Simulation summary

crystal & space group & system & measured & method & remark & result \\
\hline
ζ′-Au$_5$Sn & - & -0.8% biaxial strain in the (10-10) plane & unstrained Au5Sn (ζ', R32): density 16300 kg/m³; unstrained Au5Sn (R32): a = 5.092, c = 14.333 Å (diffraction) & r2SCAN & - & lattice constant c 14.32 Å; density 16.64 g/cm³; mean distance to the nearest neighbour 2.916 Å; shortest distance from Au to its first shell of neighbours 2.909 Å; longest distance from Au to its first shell of neighbours 3.037 Å; strain normal to the (10-10) plane 1.236 % \\
hexagonal RbC$_8$ & P6/mmm & -3% biaxial strain in the (0001) plane & - & PBE & doubtful & lattice constant c 6.322 Å; density 2.367 g/cm³; shortest distance from Rb to its first shell of neighbours 3.454 Å; longest distance from Rb to its first shell of neighbours 3.454 Å; strain normal to the (0001) plane 8.393 % \\